DFT results

When unstrained SiC (3-layer polytype, F-43m) is measured, the highest zone-centre phonon is 795 cm⁻¹ (Raman). Calculations on 8H-SiC (P6_3mc) (uniaxial [1-100] strain of -3%) with r²SCAN (remark: without LO-TO splitting) yield a maximum zone-center phonon frequency (no LO-TO splitting) of 979 1/cm. With PET-OMat-S (machine-learned potential), we obtain for Pb3MgS2Se2 (R3m) (remark: without LO-TO splitting) a maximum zone-center phonon frequency (no LO-TO splitting) of 257 1/cm. With MACE-MPA-0 (machine-learned potential), we obtain for WRh4 (I4/mmm) (remark: without LO-TO splitting) a maximum zone-center phonon frequency (no LO-TO splitting) of 199 1/cm. Calculations on the nickel tin fluoride NiSnF6 (R-3) (uniaxial [0001] strain of -1%) with r²SCAN (remark: without LO-TO splitting) yield a maximum zone-center phonon frequency (no LO-TO splitting) of 615 1/cm. In experiments on unstrained LiO (P63/mmc), the highest zone-centre phonon is 790 cm⁻¹ (powder, Raman). With BLYP, we obtain for the lithium oxide LiO (P4_2/mnm) (ε = +1.6% along [100], all other strain components zero) (remark: without LO-TO splitting) a maximum zone-center phonon frequency (no LO-TO splitting) of 808 1/cm. Calculations on intermetallic ScAgCd2 (Fm-3m) with GGA-PBEsol (remark: without LO-TO splitting) yield a maximum zone-center phonon frequency (no LO-TO splitting) of 215 1/cm. With PET-OMat-S (machine-learned potential), we obtain for Zr2InN (P63/mmc) (+1.5% biaxial strain in the (0001) plane) (remark: without LO-TO splitting) a maximum zone-center phonon frequency (no LO-TO splitting) of 476 1/cm. Calculations on intermetallic FePtNi (I4mm) (+2.4% equibiaxial strain in (110)) with r²SCAN (remark: without LO-TO splitting) yield a maximum zone-center phonon frequency (no LO-TO splitting) of 267 1/cm.